Computed values

Task: estimate the PBEsol result for Tl2ZnSiTe4 in I-42m.
Answer: bulk modulus B 29 GPa

Q: What does rVV10 give for CdI2-type stannic selenide (shear strain of +1.12% between the [11-20] and [0001] directions) (remark: doubtful: it relaxed to a cell whose proportions differ from the given one's by over 8%)?
A: The lowest zone-center optical phonon frequency (negative if imaginary) is 116.6 cm-1.

Task: estimate the WC result for monoclinic CdSnSiO5 in No. 15 (uniaxial strain ε = -0.8% along [001]).
Answer: computed direct gap E_g,dir 2.363 eV

Q: What does HSE06 give for rhombohedral Sr2LaBiO6 in No. 148 (remark: without LO-TO splitting)?
A: The highest Γ-point phonon frequency is 658 cm-1.

Task: estimate the PBEsol result for monoclinic Sc2InGa2N5 in No. 12 (at the lattice parameters of Sc2InAl2N5).
Answer: computed direct gap E_g,dir 1.975 eV

Q: What does PBEsol give for AuAlS2 in P3m1?
A: The lowest zone-center optical phonon frequency (negative if imaginary) is -84.75 cm-1, the average high-frequency dielectric constant is 11.09 and the direction-averaged n(0) is 3.329.

Q: What does r²SCAN give for tetragonal MgAg2SiSe4 in No. 82?
A: The hole eff. mass (directional harmonic avg.) is 0.991 m0.

Task: estimate the r2SCAN+SOC result for tetragonal AgAl7 in No. 123.
Answer: V/N 16.2 Å3/atom

Q: What does r2SCAN+SOC give for tetragonal Ti2Au in No. 140 (remark: doubtful: it includes the strain energy of another functional's geometry)?
A: The formation energy is -0.23 eV per atom.

Q: What does r2SCAN+SOC give for tetragonal VMoN in No. 129 (at the lattice parameters of TaMoN)?
A: The average DOS within approximately ±0.2 eV of the Fermi level is 0.616 states/eV per atom.

Q: What does HSE06 give for Rb3KH4 in Cmmm (remark: doubtful)?
A: The electron effective mass is 0.49 m0.

Task: estimate the r2SCAN+SOC result for orthorhombic WMoIrPt in No. 47.
Answer: formation energy -0.27 eV per atom

Q: What does LDA give for tetragonal SrCaZn2Cl8 in No. 82 (remark: doubtful: it includes the strain energy of another functional's geometry)?
A: The formation energy is -1.98 eV per atom.

Q: What does PET-OMAD-S (machine-learned potential) give for tetragonal Mo5Nb3 in No. 123?
A: The V/N is 16.1 Å3/atom.

Q: What does LDA give for MnP-type nickel monosilicide in No. 62 ((001) plane strained biaxially by +4.5%)?
A: The average DOS within approximately ±0.2 eV of the Fermi level is 0.252 states/eV per atom, the energy difference ΔE with respect to the unstrained lattice is 41.47 meV/atom and the avg. in-plane stress (+ = tension) is 11.41 GPa.

Task: estimate the r²SCAN result for monoclinic Mg2CdHgZn2Te6 in No. 3.
Answer: V/N 29.1 Å3/atom

Q: What does MS-B86bl give for cubic ZrFeRhGa in No. 216 (P = 9 GPa)?
A: The computed bandgap is 0.19 eV.

Q: What does r2SCAN+rVV10 give for SrLi2GeS2Se2 in C2?
A: The electron effective mass is 0.41 m0.

In experiments on BaSrMo2O8 (alloy, I41/a), the band gap is 4.71 eV (nanostructure, UV-visible absorption).
Q: What does HSE06 give for monoclinic BaSrMo2O8 in No. 6 ((100) plane strained biaxially by -0.8%)?
A: The computed direct gap E_g,dir is 5.711 eV, the energy difference ΔE with respect to the unstrained lattice is 0.293 meV/atom and the avg. in-plane stress (+ = tension) is -0.356 GPa.

Task: estimate the r²SCAN result for tetragonal MoFe3 in No. 139 (remark: doubtful: it relaxed to a cell whose proportions differ from the given one's by over 8%).
Answer: formation energy 0.25 eV per atom

Q: What does r²SCAN give for Li2S in Pnma?
A: The static dielectric constant ε_0 is 13.9.

Task: estimate the HSE06 result for rhombohedral Hf3Al2B4 in No. 155 (uniaxial strain ε = -0.8% along [1-100]).
Answer: average DOS within approximately ±0.2 eV of the Fermi level 0.111 states/eV per atom, energy difference ΔE with respect to the unstrained lattice 0.759 meV/atom and stress along the uniaxial loading direction (positive for tension) -2.497 GPa

Q: What does PBEsol give for monoclinic K2ThPbSeS3 in No. 6?
A: The shear sound speed (polycrystalline) is 2.066 km/s and the Debye temperature Θ_D from the average sound velocity is 223.7 K.

Q: What does r²SCAN give for trigonal KCaBiI6 in No. 149 ((0001) plane strained biaxially by +1.6%)?
A: The lattice strain perpendicular to the (0001) planes is -1.919 %.

Q: What does r²SCAN give for rhombohedral LaAuS2 in No. 166?
A: The V/N is 31.1 Å3/atom.

Q: What does PET-OMat-S (machine-learned potential) give for tetragonal RuNiSi2 in No. 99?
A: The bulk modulus B is 195 GPa.

Q: What does r²SCAN give for monoclinic CaSbO2Cl in No. 11 ((001) plane strained biaxially by +2%)?
A: The energy difference ΔE with respect to the unstrained lattice is 4.205 meV/atom and the avg. in-plane stress (+ = tension) is 1.728 GPa.

Q: What does PET-OMAD-S (machine-learned potential) give for monoclinic Ti2TaNbCu8 in No. 12 ((010) plane strained biaxially by -1%)?
A: The lowest zone-center optical phonon frequency (negative if imaginary) is 75.77 cm-1.

Q: What does PET-OMat-S (machine-learned potential) give for monoclinic Na2LaBiS4 in No. 10?
A: The Debye temperature Θ_D from the average sound velocity is 262.5 K.

Task: estimate the M08-HX result for tetragonal In4GaAl3As8 in No. 115 (at the lattice parameters of In4GaAl3Sb8).
Answer: computed direct gap E_g,dir 1.683 eV

Q: What does HSE06+D3 give for Li2HfCl6 in R-3 (-3% uniaxial strain along [11-20])?
A: The mean lateral strain ε_lat is 0.672 %.

Task: estimate the LDA result for B2 RhAl in Pm-3m (+2% biaxial strain in the (111) plane) (remark: without LO-TO splitting).
Answer: highest Γ-point phonon frequency 312 cm-1